| Formula | Symmetry | System | Functional | Remark | Calculated band gap [eV] | expt. |
|---|---|---|---|---|---|---|
| BaMgF4 | Cmc21 | - | r²SCAN0 | - | 10.67 | optical gap 9.5 eV (absorption onset from transmission and excitation spectra) |
| In3Ru | #136 | - | rVV10 | - | 0.21 | - |
| AlO3Sm | #62 | - | DFT-PBEsol | 4f levels left out | 4.71 | - |
| Ba5In4S7Te4 | #44 | at the r2SCAN+rVV10 geometry | G0W0 from r²SCAN, plus r²SCAN's shift by spin-orbit coupling | - | 2.51 | band gap 2.13 eV (optical absorption edge) |
| V4O7 | P-1 | - | DFT-PBEsol | - | 0.00 | band gap 0.15 eV |
| Ge2MnNa2Se6 | #140 | - | r²SCAN+D4 | - | 1.60 | optical gap 1.93 eV (an indirect gap, at an unstated temperature, by UV-vis-NIR spectroscopy) |
| IrSe2 | #62 | - | DFT-HSE06 | - | 0.77 | optical gap 1.0 eV (300 K, direct, approximate) |
| NaAl11O17 | P63/mmc | - | optB86b-vdW | - | 4.57 | band gap 6.0 eV (β-alumina) |
| hercynite (Al2FeO4) | - | - | r²SCAN+D4 | - | 0.75 | - |
| α-GeS | - | - | r²SCAN0 | - | 2.49 | band gap 1.77 eV (298 K) |
| ZrSiO4 | I41/amd | on the r2SCAN structure | PBE0 | - | 7.22 | band gap 7.1 eV (estimate from synchrotron-excited luminescence spectra) |
| Cs2In2(Te4O10)(TeO3)2 | P-1 | on the r2SCAN structure | QSGW | - | 6.34 | - |
| chalcopyrite AgAlSe2 | - | geometry: r2SCAN | G0W0 from r²SCAN | - | 2.66 | band gap 2.55 eV |
| O3Tl2 | #206 | - | DFT (LDA) | - | 0.00 | band gap 1.4 eV (degenerate n-type) |
| Ag2Cs2S4Ti | #132 | - | revTPSS | - | 1.56 | band gap 2.44 eV (optical absorption) |
| BH4K | #137 | - | r²SCAN0 | - | 8.38 | - |
| B6BrK3O10 | #160 | - | DFT-HSE06 | - | 6.64 | - |
| O6Os2Rb | #227 | - | LAK | - | 0.00 | band gap 0 eV (a metal, no gap) |
| delta-CsI3Pb | #62 | at the r2SCAN+rVV10 geometry | G0W0 from r²SCAN, plus r²SCAN's shift by spin-orbit coupling | - | 3.29 | - |
| reedmergnerite (BNaO8Si3) | - | - | HSE06+D3 | - | 7.31 | - |
| langasite-type Ga3O14Si2Sr3Ta | - | - | DFT-HSE06 | - | 5.81 | - |
| cubic vacancy-ordered double perovskite I6Rb2Te | - | at the r2SCAN+rVV10 geometry | evGW0 | - | 2.31 | I6Rb2Te (P4/mnc): optical gap 1.46 eV (300 K, diffuse reflectance) |
| half-Heusler NiSbY | - | - | r²SCANh | - | 0.68 | - |
| YPtSb | F-43m | - | HSEsol | - | 0.89 | band gap 0.16 eV (high-temperature resistivity) |
| perite BiClO2Pb | - | - | r²SCAN+D4 | - | 2.53 | optical gap 2.45 eV (at an unstated temperature, by diffuse reflectance, on a powder) |
| KO3Ta | #221 | geometry: r2SCAN | LC-ωPBE | - | 8.93 | band gap 3.5 eV (powder, diffuse reflectance) |
| Ag2KS4Sb | #121 | at the r2SCAN+rVV10 geometry | r²SCAN0 | - | 2.19 | - |
| orthoferrite FeO3Tm | - | - | r²SCANh | 4f levels left out | 3.07 | - |
| stibnite S3Sb2 | #62 | - | r²SCANh | - | 2.00 | band gap 1.72 eV (orthorhombic, 298 K, direct) |
| B4C | #8 | - | DFT-r2SCAN | - | 3.22 | B4C (R-3m): band gap 2.09 eV (optical measurements) |
| NaO6ScSe2 | #62 | geometry: r2SCAN | an optimally tuned hybrid with spin-orbit coupling | - | 6.52 | optical gap 5.5 eV (298 K, UV-vis diffuse reflectance) |
| I6TeTl2 | #14 | - | DFT-HSE06 | - | 2.38 | optical gap 1.47 eV (optical) |